crystal	space group	theory	remark	result	expt.
CuS6Ta2	C2/m, monoclinic	rev-vdW-DF2	-	formation energy per atom -0.81 eV/atom	-
RbTl4Cl5	R-3m	r2SCAN+rVV10	-	density 6.48 g/cc; ΔE vs. competing phases 1 meV/atom; cohesive energy of the solid 3.11 eV/atom	-
FPr2S3	P2/m, monoclinic	DFT-r2SCAN	4f moments left out	total magnetic moment per atom 0.00 μB/atom	-
Bi2CrNiO6	R3, rhombohedral	r2SCAN+U	-	mean atomic volume 12.0 Å^3/atom	-
Co5Si3V2	I4/m, tetragonal	DFT-r2SCAN	-	density 7.24 g/cc; ΔE vs. competing phases 17 meV/atom; cohesive energy of the solid 5.15 eV/atom; density of states at the Fermi level 0.47 per eV per atom	-
PdS6Br2	P-1	HSE06 with spin-orbit coupling	-	theoretical VBM–CBM gap 2.01 eV	-
K2PdI4	P4/mmm	r2SCAN+rVV10	-	formation energy per atom -1.05 eV/atom	-
K2Pb2S3	R32, rhombohedral	DFT-r2SCAN	-	total magnetic moment per atom 0.00 μB/atom	-
Cu2O4Th	I41/a, tetragonal	DFT-r2SCAN	-	min(E_non-FM) − E_FM -14 meV per magnetic atom	-
AlNi2SbZr2	R3m, rhombohedral	DFT-r2SCAN	-	mean atomic volume 18.2 Å^3/atom	-
Au4Br3Cl	Cmm2, orthorhombic	r2SCAN+D4	-	theoretical VBM–CBM gap 1.88 eV	-
Ge4Li3Mn4Ni5	P-43m, cubic	DFT-r2SCAN	-	largest local moment 3.74 μ_B; J_s 0.99 T; absolute value of the spin polarization at E_F 16 %; min(E_non-FM) − E_FM 164 meV per magnetic atom	-
CdNi2O4	I41/a, tetragonal	r2SCAN+U	-	density 6.36 g/cc	-
Cd3MnS4	P-43m, cubic	DFT-r2SCAN	-	formation energy per atom -0.88 eV/atom	-
Br6Cs2NaW	Fm-3m, cubic	r2SCAN+rVV10	-	density 4.89 g/cc; ΔE vs. competing phases 48 meV/atom; cohesive energy of the solid 3.40 eV/atom	-
Pr2SnS5	Pbam	DFT-PBE	-	mean atomic volume 22.6 Å^3/atom	volume = 21.63 Å³/atom (293 K, diffraction)